{"compound": "MnNiSn", "space_group": "Cmcm, No. 63", "method": "BEEF-vdW", "density of states within about 0.4 eV of the Fermi level [states/eV per atom]": 0.659, "spin polarisation near the Fermi level [%]": -39.35, "largest spin moment on one atom [μB]": 3.413}
{"compound": "C₂H₈MgN₂O₄S₂", "space_group": "P2₁/c, No. 14", "system": "at 8 GPa", "method": "HSE06+D3", "longest distance from O to its first shell of neighbours [Å]": 0.989, "change in volume [%]": -25.68}
{"compound": "LiBa₂O₆Br", "space_group": "Fm3̄m, No. 225", "method": "DFT-LDA", "remark": "doubtful: the gap is so narrow that the bands may be inverted", "electron effective mass [electron masses]": 0.39}
{"compound": "Ruddlesden-Popper Sr₂SnO₄", "space_group": "I4/mmm, No. 139", "experimental value": "Sr2SnO4 (Cmce): optical gap 4.6 eV (roughly, at an unstated temperature, by optical absorption)", "method": "PBEsol+D3(BJ)", "computed smallest direct gap [eV]": 3.250}
{"compound": "CuO₂F", "space_group": "C222₁, No. 20", "system": "-3% biaxial strain in the (001) plane", "method": "rev-vdW-DF2", "density of states within about 0.2 eV of the Fermi level [states/eV per atom]": 0.197, "energy relative to the unstrained cell [meV/atom]": 8.717, "mean in-plane stress, positive in tension [GPa]": -3.995}
{"compound": "C₈H₅ClN₄", "space_group": "P1̄, No. 2", "system": "at 4.5 GPa", "method": "PBEsol+D3(BJ)", "hole mass (harmonic mean over directions) [m_e]": 1.879}
{"compound": "InAl₄P₄N", "space_group": "Imm2, No. 44", "method": "SOGGA11", "transverse speed of sound in a polycrystal [km/s]": 3.594, "elastic Debye temperature [K]": 448.1}
{"compound": "Pt₄Ag₃Sn", "space_group": "I4/mmm, No. 139", "system": "-2.4% biaxial strain in the (110) plane", "method": "HSE06 hybrid DFT", "computed band gap [eV]": 0.00}
{"compound": "SrHOBr", "space_group": "P6₃mc, No. 186", "method": "DFT (PBEsol)", "formation energy [eV per atom]": -2.12}
{"compound": "Pd3Ni3GeSi5", "space_group": "P4mm", "method": "r²SCAN-L", "volume [Å³ per atom]": 13.3}
{"compound": "YP5", "space_group": "P21/m", "system": "+1% uniaxial strain along [100]", "method": "DFT (PBEsol)", "energy relative to the unstrained cell [meV/atom]": 0.486, "uniaxial stress, positive in tension [GPa]": 0.860}
{"compound": "KVCl6", "space_group": "F-43m", "method": "SevenNet-0 (machine-learned potential)", "remark": "without LO-TO splitting", "highest zone-center phonon [cm⁻¹]": 330}
{"compound": "Al₃As₂Sb", "space_group": "P31m, No. 157", "method": "DFT (PBEsol)", "formation energy [eV per atom]": -0.30}
{"compound": "Au2GeTe3", "space_group": "Imm2", "method": "PET-OMat-S (machine-learned potential)", "formation energy [eV per atom]": -0.07}
{"compound": "NaIn₂Br₃", "space_group": "Immm, No. 71", "system": "Immm order", "method": "DFT (PBEsol)", "remark": "doubtful: it relaxed to a cell whose proportions differ from the given one's by over 8%", "volume [Å³ per atom]": 31.6}
{"compound": "Y₃ZnGa₂", "space_group": "I4/mmm, No. 139", "method": "vdW-DF-cx", "density of states within about 0.4 eV of the Fermi level [states/eV per atom]": 0.605}